* HfZr₅N₆ (hafnium zirconium nitride) [Pmmm], O_N (site 4 of 4), on 1 of 12 sublattice sites: GGA-PBEsol density of states within about 0.4 eV of the Fermi level 0.321 states/eV per atom
* NiPtGeSi [Pm], Co_Pt (next to 2 Ge, 2 Ni, 2 Pt and 4 Si), on 1 of 8 sublattice sites: r²SCAN density of states within about 0.4 eV of the Fermi level 0.316 states/eV per atom
* Hf₄SSe₆Te [Pm], P_Se (site 4 of 6), on 1 of 12 sublattice sites: LDA (remark: doubtful: it includes the strain energy of another functional's geometry) substitution energy 1.65 eV
* Al₄TeSeS₂ [P3m1], Cl_S (site 1 of 2), on 1 of 8 sublattice sites: r2SCAN0 (remark: doubtful) net spin moment of the cell 0.500 μB, largest spin moment on one atom 0.023 μB
* HfZrSi₂ (hafnium zirconium silicide) [P2₁/m]: GGA-PBE lattice constant a 5.286 Å, lattice constant b 3.798 Å, lattice constant c 6.961 Å, density 7.745 g/cm³, mean distance to the nearest neighbour 2.601 Å, β of the conventional cell 90.16 °
* AuCoGeSi(100) surface [Pmn2₁], t_film = 5.4 Å: GGA-PBEsol computed band gap 0.00 eV
* GaInSeTe [Cm], 2D form, layer number N = 1: rev-vdW-DF2 (remark: doubtful) electron affinity 4.32 eV
* t-HfO₂(100) surface, t_film = 3.6 Å: r2SCAN+D3(BJ)-ATM ionization energy 6.43 eV
* GeSiC₂ [P6₃mc], neutral Geᵢ, pure-element reservoirs, 32-atom supercell: MACE-MPA-0 (machine-learned potential) formation energy 7.72 eV
* M'-TaYO₄: r²SCAN (remark: doubtful: it includes the strain energy of another functional's geometry) formation energy -3.60 eV/atom; vs measured: formation enthalpy = -2067 kJ/mol (M' monoclinic, powder, 298 K, oxide melt solution calorimetry with literature oxide enthalpies)
* AlIn₂Sb₂As(11-20) surface [P3m1], t_film = 4.4 Å: PET-OMAD-S (machine-learned potential) surface energy 0.44 J/m2
* NiAl4 [I4/m]: GGA-PBE formation energy -0.18 eV/atom
* W₂S₃Se [P3m1]: LDA computed widest gap near the Fermi level 0.747 eV, computed gap between filled and empty levels 0.747 eV
* Mg₃ZnTe₄ (magnesium zinc telluride) [P-43m], I_Te, on 1 of 16 sublattice sites: SevenNet-l3i5+D3(BJ) (machine-learned potential) substitution energy -0.33 eV
* Sr₃GaP₃ (strontium gallium phosphide) [Cmce], neutral V_Sr (7-fold site), supercell of 28 atoms: GGA-PBEsol mean outward shift of the defect site's first shell of neighbours -0.094 Å, largest shift of a host atom 0.967 Å
* WTeSe [Pm], 2D form, layer number N = 1: r2SCAN+rVV10 (remark: doubtful) ionization energy 4.94 eV
* Ti-Al compound TiAl [C2/m], Nb_Ti, on 1 of 18 sublattice sites: r²SCAN lattice constant a 10.07 Å, lattice constant b 2.950 Å, lattice constant c 4.764 Å, mean distance from the doped site to its 12 nearest neighbours 2.859 Å, change in volume per atom 0.268 %
* Cu₂Mg Laves phase: GGA-PBEsol density of states within about 0.4 eV of the Fermi level 0.372 states/eV per atom
* WMo2S6, sheet: LDA ionization energy 6.17 eV
* GaAl₃N₂P₂ [P3m1]: PET-OMAD-S (machine-learned potential) bulk modulus 109 GPa
* Nb₄PBr(110) surface [P4mm], t_film = 7.1 Å: GGA-PBE mean distance to the nearest neighbour 2.597 Å, distance between the film's outermost nuclei 6.339 Å, shortest distance between two atoms 2.444 Å
* MgCdSn₂O₆ (magnesium cadmium tin oxide) [R3]: GGA-PBEsol lattice constant a 5.398 Å, lattice constant c 14.43 Å
* YAuGe (yttrium gold germanide) [P6₃mc], (11-20)-oriented surface, t_film = 6.6 Å: GGA-PBEsol surface energy 1.46 J/m2
* SnMg₂SiO₆ [R3]: rigid-ion Morse (force field) elastic Debye temperature 608.1 K